Q: What does HSEsol give for Cu<sub>2</sub>ZnSnTeSe<sub>3</sub> in Cm?
A: The heat of formation is -0.5 eV per atom.

Q: What does r2SCAN+rVV10 give for palmierite-type Ba<sub>3</sub>Nb<sub>2</sub>O<sub>8</sub>?
A: The heat of formation is -3.2 eV per atom.

Q: What does r2SCAN give for Ca<sub>3</sub>Pt<sub>4</sub>Ge<sub>4</sub> in Immm?
A: The heat of formation is -0.8 eV per atom.

Q: What does r2SCAN give for FeTa<sub>2</sub>S<sub>6</sub> in Cm?
A: The heat of formation is -0.9 eV per atom.

Q: What does r2SCAN give for half-Heusler LiCaAs?
A: The heat of formation is -1.1 eV per atom.

Q: What does r2SCAN+U give for CuMgP<sub>2</sub>O<sub>7</sub> in P-1?
A: The heat of formation is -2.4 eV per atom.

Q: What does r2SCAN give for MnFe<sub>5</sub>Co<sub>6</sub> in Immm?
A: The heat of formation is -0.2 eV per atom.

Q: What does LDA give for PrTiGe in P4/nmm?
A: The heat of formation is -0.6 eV per atom.

Q: What does r2SCAN give for CrMn<sub>3</sub>P<sub>4</sub> in Pm?
A: The heat of formation is -0.5 eV per atom.

Task: estimate the r2SCAN+rVV10 result for InSe<sub>3</sub> in P1.
Answer: heat of formation -0.4 eV per atom

Task: estimate the r2SCAN result for Sc3NiAs2 in Pnma.
Answer: heat of formation -1.2 eV per atom

Task: estimate the HSEsol result for Cu2MgSiSeS3 in Cm.
Answer: heat of formation -0.8 eV per atom

Task: estimate the r2SCAN result for LiGe<sub>2</sub>N<sub>3</sub> in Cmc2<sub>1</sub>.
Answer: heat of formation -0.5 eV per atom

Q: What does r2SCAN+U give for Y<sub>2</sub>Cu<sub>2</sub>O<sub>5</sub> in Pna2<sub>1</sub>?
A: The heat of formation is -2.5 eV per atom.
As measured, it has a formation enthalpy of -2210 kJ/mol (powder, 298.15 K).

Task: estimate the r2SCAN result for K2SrBe2F8 in R-3m.
Answer: heat of formation -3.6 eV per atom

Q: What does r2SCAN give for Rh<sub>3</sub>Sn in P6<sub>3</sub>/mmc?
A: The heat of formation is -0.3 eV per atom.

Task: estimate the r2SCAN result for spinel CdGa2O4 in Fd-3m.
Answer: heat of formation -1.9 eV per atom
When it is measured, the formation enthalpy is -1356 kJ/mol (298 K, Kubaschewski's thermochemical tables).

Task: estimate the r2SCAN result for chalcopyrite CuBSe<sub>2</sub>.
Answer: heat of formation -0.2 eV per atom

Q: What does r2SCAN give for TiP in I4<sub>1</sub>md (spin polarisation off)?
A: The heat of formation is -1.1 eV per atom.
Measurements on TiP (hexagonal, P63/mmc) find a formation enthalpy of -283 kJ/mol, or -1.47 eV/atom (298 K).

Task: estimate the r2SCAN result for TiNb<sub>12</sub>Al<sub>3</sub> in Pmmm.
Answer: heat of formation -0.2 eV per atom

Task: estimate the r2SCAN result for Ba<sub>2</sub>RhO<sub>4</sub> in I4/mmm.
Answer: heat of formation -2.2 eV per atom

Task: estimate the r2SCAN+rVV10 result for Sc<sub>3</sub>GeN<sub>2</sub> in P6<sub>3</sub>/mmc.
Answer: heat of formation -1.8 eV per atom

Q: What does r2SCAN give for rhombohedral Ni<sub>3</sub>C?
A: The heat of formation is 0.1 eV per atom.
When Ni3C (hexagonal, R-3c) is measured, the formation enthalpy is 36 kJ/mol (298 K).

Q: What does r2SCAN give for Ga<sub>2</sub>GeO<sub>5</sub> in Cmcm?
A: The heat of formation is -1.9 eV per atom.